Calculated properties

crystal, space group, system, functional, remark, result, measured
ordered Zr0.25Ti0.75Si, Pmmm, -, PBEsol, -, lowest optical phonon frequency at Γ (imaginary shown as negative) 73.08 cm-1, -
antiperovskite La3InO, Pm-3m, -, MACE-MPA-0 (machine-learned potential), -, atomic volume 26 Å³ per atom, -
LiScSTe, Pmm2, -, PET-OMat-S (machine-learned potential), without LO-TO splitting, top zone-centre optical mode 390 cm-1, -
ScAlO3, I4/mcm, 12 GPa, MACE-MPA-0+D3(BJ) (machine-learned potential), -, atomic volume 9 Å³ per atom, "ScAlO3 (Pnma) at ambient pressure: volume = 9.30 Å³/atom (293 K, diffraction)"
In3Al3PAs5, Cm, "-4.5% uniaxial strain along [001], other dimensions held", PBEsol, -, nearest-neighbor distance averaged over all atoms 2.447 Å; minimum first-shell distance around In 2.535 Å; distance from In to its farthest first-shell neighbor 2.604 Å, -
LiZn3B, P6/mmm, 6 GPa, PBE, -, atomic volume 13 Å³ per atom, -
B2 MnHg, -, -, PBE, -, "calculated density 11.71 g/cm^3; nearest-neighbor distance averaged over all atoms 2.866 Å; lattice constant a 3.309 Å; ⟨d_NN⟩ (Hg site, 8-fold coordination) 2.866 Å", "a = 3.314 Å (CsCl type, powder, 291 K, X-ray diffraction)"
Al4P2AsSb, Pmm2, at the lattice parameters of Ga4P2AsSb, PBEsol, -, theoretical VBM–CBM gap 0.9 eV, -
Fe2Co2PtNi, P4mm, "biaxial ε_∥ = +3.6%, (001) plane", PBEsol, -, total magnetic moment per atom 1.7 μB/atom, -
hexagonal YSi2, -, "+3% biaxial strain in (0001), no Poisson relaxation", rSCAN, -, DOS within ~0.2 eV of E_F 0.587 states/eV per atom; E(ε) − E(0) 21.75 meV per atom; half-trace of the in-plane stress tensor (compression negative) 5.959 GPa, -
NbTaSeTe3, P3m1, -, r²SCAN, doubtful: it includes the strain energy of another functional's geometry, E_form -0.6 eV per atom, -
NaAg3I4, P-43m, -, PBE, -, hole conductivity effective mass (directional harmonic mean) 0.541 m0, -
SiGeCO6, P2, -, PBE, -, lattice constant a 4.853 Å; lattice parameter b 5.383 Å; c 4.873 Å; calculated density 3.082 g/cm^3; nearest-neighbor distance averaged over all atoms 1.504 Å; conventional-cell β 118.0 °, -
PtPd4RuSi3, Pm, -, PBEsol, -, atomic volume 14 Å³ per atom, -
rock-salt TaC, Fm-3m, -, RPBE, -, DOS within ~0.2 eV of E_F 0.326 states/eV per atom; Fermi-surface average of v_F 9.367 10⁵ m/s, -
ScSi2NbO8, I-4m2, -, PBE, -, electron band mass 2.05 m0, -
LiCrS2, C2/m, -0.8% biaxial strain in the (001) plane, HSE06, -, total magnetic moment per atom 0.0 μB/atom, -
ordered W0.75Mo0.25S2, P-6m2, -, r2SCAN+D3(BJ), -, atomic volume 18 Å³ per atom, -
ordered MoS1.75Se0.25, P3m1, "biaxial ε_∥ = -1.5%, (0001) plane", GFN1-xTB (tight binding), doubtful: it relaxed to a cell whose proportions differ from the given one's by over 8%, theoretical VBM–CBM gap 0.7 eV, -
PbCaHf2O6, P4/mmm, -, LDA, -, lowest optical phonon frequency at Γ (imaginary shown as negative) -162.1 cm-1, -
TiPdSi2, Pmc21, "biaxial ε_∥ = +2%, (010) plane", PBE, -, lattice constant a 3.823 Å; lattice parameter b 9.971 Å; c 6.346 Å; calculated density 5.779 g/cm^3; nearest-neighbor distance averaged over all atoms 2.478 Å; minimum first-shell distance around Si 2.394 Å, -
ordered Si0.5Ge0.5, Ama2, uniaxial strain ∥ [100]: +0.8%, PBEsol, without LO-TO splitting, top zone-centre optical mode 465 cm-1, "Si0.5Ge0.5 (diamond-type random alloy, Fd-3m): highest zone-centre phonon = 490 cm⁻¹ (film, 300 K, Raman scattering)"
cubic Ag2O, Pn-3m, +1.2% [001]/[110] shear strain, PBEsol, -, theoretical VBM–CBM gap 0.0 eV, unstrained Ag2O (Pn-3m): band gap = 1.2 eV (300 K)
Pb3PdVO6, R-3c, -, PBE+U, -, atomic volume 15 Å³ per atom, -
hexagonal Pt2Si, -, "biaxial ε_∥ = +1.2%, (0001) plane", PW91, -, DOS within ~0.2 eV of E_F 0.202 states/eV per atom; E(ε) − E(0) 1.770 meV per atom; half-trace of the in-plane stress tensor (compression negative) 1.940 GPa, -
Zn6SSe3Te2, P3m1, -, PBEsol+D3(BJ), doubtful: it includes the strain energy of another functional's geometry, E_form -0.5 eV per atom, -
ordered Mg0.5Zn0.5O, R3m, "biaxial ε_∥ = +0.8%, (0001) plane", PET-MAD-S 1.6 (machine-learned potential), -, E(ε) − E(0) 1.360 meV per atom; half-trace of the in-plane stress tensor (compression negative) 2.187 GPa, -
Ba2SrZr3O9, P4/mmm, -, r²SCAN, -, E_form -3.6 eV per atom, -
MgCd2ZnO4, P3m1, -, SevenNet-0 (machine-learned potential), without LO-TO splitting, top zone-centre optical mode 541 cm-1, -
Zr2Sn2S7Se, P3m1, -, PBE+D3(BJ), -, atomic volume 23 Å³ per atom, -
SnSi2O6, C2, "biaxial ε_∥ = +1.2%, (100) plane", rigid-ion Morse (force field), doubtful: it relaxed to a cell whose proportions differ from the given one's by over 8%, atomic volume 15 Å³ per atom, -
InAl2As2Sb, P3m1, -, LDA, -, E_form -0.3 eV per atom, -